DFT results

When InGe2As (Pmn21) is calculated with r2SCAN+rVV10, the shear modulus is 38 GPa and the Young's modulus is 96 GPa. We ran r2SCAN meta-GGA on kesterite-type Cu2ZnGeTe4 and found that its shear modulus is 27 GPa and its Young's modulus is 69 GPa. When ScBO3 (scandium borate) (P21/c) is calculated with r2SCAN meta-GGA, the shear modulus is 103 GPa and the Young's modulus is 259 GPa. When Ni3Ge (I4/mmm) is calculated with r2SCAN meta-GGA, the shear modulus is 73 GPa and the Young's modulus is 198 GPa. We ran r2SCAN meta-GGA on UCoC2 (P4/nmm) and found that its shear modulus is 143.1 GPa and its Young's modulus is 356 GPa. We ran r2SCAN+U on Ni4O3(O2) (R-3m) and found that its shear modulus is 92.9 GPa and its Young's modulus is 242 GPa. We ran r2SCAN+U on HgCo2O4 (Fd-3m) and found that its shear modulus is 53 GPa and its Young's modulus is 147 GPa. We ran r2SCAN meta-GGA on MgCo2O4 (magnesium cobaltite) (Cmcm) and found that its shear modulus is 125 GPa and its Young's modulus is 316 GPa. When K3NaSn4O6 (R3) is calculated with r2SCAN+rVV10, the shear modulus is 21 GPa and the Young's modulus is 51 GPa. We ran r2SCAN meta-GGA on HfZr2TiPt4 (P1) and found that its shear modulus is 56 GPa and its Young's modulus is 154 GPa. When monoclinic Gd2O3 (C2/m) is calculated with r2SCAN meta-GGA, the shear modulus is 62 GPa and the Young's modulus is 162 GPa. As measured, it has a shear modulus of 58 GPa (monoclinic, polycrystal, 293 K, zero porosity, read from graph) and a Young's modulus of 157 GPa (powder, sonic resonance). When Au2S (Pn-3m) is calculated with r2SCAN+rVV10, the shear modulus is 3 GPa and the Young's modulus is 9 GPa. We ran r2SCAN meta-GGA on ZnBe4Te5 (I-4m2) and found that its shear modulus is 38 GPa and its Young's modulus is 93 GPa. When U4PdGa12 (Im-3m) is calculated with r2SCAN meta-GGA, the shear modulus is 69 GPa and the Young's modulus is 166 GPa. When CsZnF3 (cesium zinc trifluoride) (P63/mmc) is calculated with r2SCAN meta-GGA, the shear modulus is 31 GPa and the Young's modulus is 80 GPa. When Ge2As2S7 (Pna21) is calculated with r2SCAN meta-GGA, the shear modulus is 6 GPa and the Young's modulus is 13 GPa. When Ti5V2O13 (P-1) is calculated with r2SCAN+U, the shear modulus is 98 GPa and the Young's modulus is 253 GPa. We ran r2SCAN meta-GGA on Ba5Co2N4 (P4/ncc) and found that its shear modulus is 18 GPa and its Young's modulus is 48 GPa. When La7Mo7O30 (R3) is calculated with r2SCAN+U, the shear modulus is 50 GPa and the Young's modulus is 129 GPa. We ran r2SCAN+rVV10 on In3GeTe4 (R-3m) and found that its shear modulus is 17 GPa and its Young's modulus is 47 GPa. When PbGeO4 (I41/a) is calculated with r2SCAN meta-GGA, the shear modulus is 48 GPa and the Young's modulus is 132 GPa. When KNa5AlAs3 (P-1) is calculated with r2SCAN meta-GGA, the shear modulus is 17 GPa and the Young's modulus is 42 GPa. We ran r2SCAN+rVV10 on 1T-palladium ditelluride and found that its shear modulus is 27 GPa and its Young's modulus is 71 GPa. When WMo(BO3)2 (R-3) is calculated with r2SCAN+U, the shear modulus is 78 GPa and the Young's modulus is 205 GPa.